Simulation summary

Formula	Symmetry	Theory	Remark	Formation energy [eV per atom]	observed
tetragonal Rh<sub>2</sub>Ni<sub>4</sub>AlGe<sub>5</sub> (rhodium nickel aluminum germanide)	I4/mmm, #139	PET-OMat-S (machine-learned potential)	-	-0.24	-
SrPt2GeAl	I-4m2	HSE06	-	-0.93	-
Ge2S3Te	Pmn21	LDA	doubtful: it includes the strain energy of another functional's geometry	-0.16	-
tetragonal CsCa<sub>4</sub>As<sub>3</sub> (cesium calcium arsenide)	P4/mmm, #123	LDA	doubtful: it includes the strain energy of another functional's geometry	-0.93	-
2H-Te<sub>2</sub>W	-	rVV10	-	0.03	Te2W (Pmn21): formation enthalpy -38 kJ/mol, or -0.131 eV/atom (single crystal, 298.15 K, fluorine combustion calorimetry)
monoclinic ZrTiS<sub>6</sub> (zirconium titanium sulfide)	Pm, #6	HSE06+D3(BJ)	-	-1.41	-
hexagonal Nb-Pt-Cu compound NbPtCu	P-6m2, #187	PET-OMAD-S (machine-learned potential)	-	-0.41	-
tetragonal Sc-Ni-In compound Sc<sub>2</sub>NiIn	P4/mmm, #123	HSE06	-	-0.54	-
cubic Sc<sub>2</sub>Hf<sub>2</sub>O<sub>7</sub> (scandium hafnium oxide)	Fd-3m, #227	SCAN+rVV10	-	-3.76	-
orthorhombic Mo-Ag compound MoAg<sub>3</sub>	Pmmm, #47	HSE06	-	0.57	-
trigonal CaTc<sub>2</sub>O<sub>8</sub> (calcium technetium oxide)	P-3m1, #164	rVV10	-	-1.98	-
cubic Hf-Au-Pt-Zn compound HfAuPtZn	F-43m, #216	r2SCAN+SOC	-	-0.67	-
AlBNAs	Amm2	RPA@r2SCAN	-	-0.61	-
rhombohedral Ga<sub>4</sub>AlAs<sub>5</sub> (gallium aluminum arsenide)	R3m, #160	r2SCAN+rVV10	doubtful: it includes the strain energy of another functional's geometry	-0.47	-
orthorhombic LaNiIn<sub>2</sub>Si (lanthanum nickel indium silicide)	Imm2, #44	r2SCAN	-	-0.42	-
cubic Ba<sub>2</sub>ZrPtO<sub>6</sub> (barium zirconium platinum oxide)	Fm-3m, #225	PBEsol	-	-2.53	-
trigonal Ag<sub>2</sub>I<sub>6</sub>Te	P-31m, #162	LDA	-	-0.48	-
Ta3W2Mo	P2/m	HSE06	-	-0.06	-
rhombohedral FrPtCl<sub>6</sub> (francium platinum chloride)	R-3m, #166	optB88-vdW	doubtful: it includes the strain energy of another functional's geometry	-0.98	-
orthorhombic HgPb<sub>3</sub>S<sub>3</sub>Se	Pmmm, #47	PBEsol	-	-0.41	-
tetragonal Pt-Au-In compound Pt<sub>2</sub>AuIn	P4/mmm, #123	RPA@r2SCAN	-	-0.38	-
RaMg2S2O	Immm	PBEsol	-	-1.85	-
tetragonal ScZrV<sub>2</sub>P<sub>2</sub> (scandium zirconium vanadium phosphide)	I4mm, #107	PBEsol	-	-1.19	-
cubic Cu-Pt compound Cu<sub>3</sub>Pt	Pm-3m, #221	LDA	-	-0.11	formation enthalpy -43.2 kJ/mol
monoclinic N<sub>3</sub>O<sub>2</sub>SSc<sub>6</sub>	C2/m, #12	PBEsol	-	-2.38	-
trigonal Pt<sub>3</sub>S<sub>5</sub>Te<sub>3</sub>Zr	P3m1, #156	r2SCAN+D3(BJ)	-	-0.67	-
tetragonal Sr<sub>4</sub>PbO<sub>5</sub> (strontium lead oxide)	I4, #79	r2SCAN+rVV10	doubtful: it includes the strain energy of another functional's geometry	-2.72	-
KAuCl2	P63/mmc	AM05	-	-1.05	-
HfCrN	P4/nmm	r2SCAN	doubtful	-1.14	-
triclinic TiAuCl<sub>6</sub> (titanium gold chloride)	P-1, #2	LDA	doubtful: it includes the strain energy of another functional's geometry	-1.18	-
Li4CdN2	R-3m	PBEsol	-	-0.33	-
orthorhombic B<sub>2</sub>GaSb<sub>3</sub>	Imm2, #44	MS-PBEl	-	0.28	-